[HSE06] K3TiF7 (P4/mbm): theoretical smallest direct gap = 5.067 eV
[PBE] W₂MoS₃Se₃, ultrathin sheet, +1% biaxial strain in its plane: theoretical smallest direct gap = 1.496 eV
[PBE] Cs₂RbPb₃I₉ (P3̄m1): theoretical smallest direct gap = 1.478 eV
[HSE06@PBE] AlSbO₄ (P3₁21), +3% biaxial strain in the (0001) plane: theoretical smallest direct gap = 4.480 eV
[GW (G₀W₀@PBE)] orthorhombic GeS, +2% uniaxial strain along [010], other dimensions held: theoretical smallest direct gap = 1.765 eV; vs experimental value: unstrained GeS (Pnma): smallest direct gap = 1.6 eV (single crystal, room-temperature absorption)
[HSE06] ScLuAl₂O₆ (P2₁/c): theoretical smallest direct gap = 4.776 eV
[PBE] ordered In₀.₂Ga₀.₆Al₀.₂N (Cm), +1% uniaxial strain along [100]: theoretical smallest direct gap = 1.185 eV
[PBE0@PBE] HfGeSi₂O₈ (I4̄m2), -0.8% biaxial strain in the (001) plane: theoretical smallest direct gap = 3.701 eV
[GW (G₀W₀@PBE)] Ge2HfSiN4O2 (P1), -1% uniaxial strain along [010]: theoretical smallest direct gap = 4.707 eV
[PBE+U] orthorhombic BaTiO₃, -0.5% biaxial strain in the (001) plane: theoretical smallest direct gap = 3.292 eV; vs experimental value: unstrained BaTiO3 (tetragonal, P4mm): smallest direct gap = 3.05 eV (single crystal, 298 K, from k^2 extrapolation, optical absorption edge)
[HSE06@PBE] MgZn₂O₃ (R3): theoretical smallest direct gap = 3.312 eV; vs experimental value: MgZn2O3 (alloy, P63mc): band gap = 3.99 eV (film, optical transmission)
[PBE] ordered Cd₀.₅Zn₀.₅S₀.₅Se₀.₅ (Pmm2), at 0.5 GPa: theoretical smallest direct gap = 1.039 eV; vs experimental value: Cd0.5Zn0.5S0.5Se0.5 (wurtzite, P63mc): band gap = 2.43 eV (film, 300 K, optical transmission)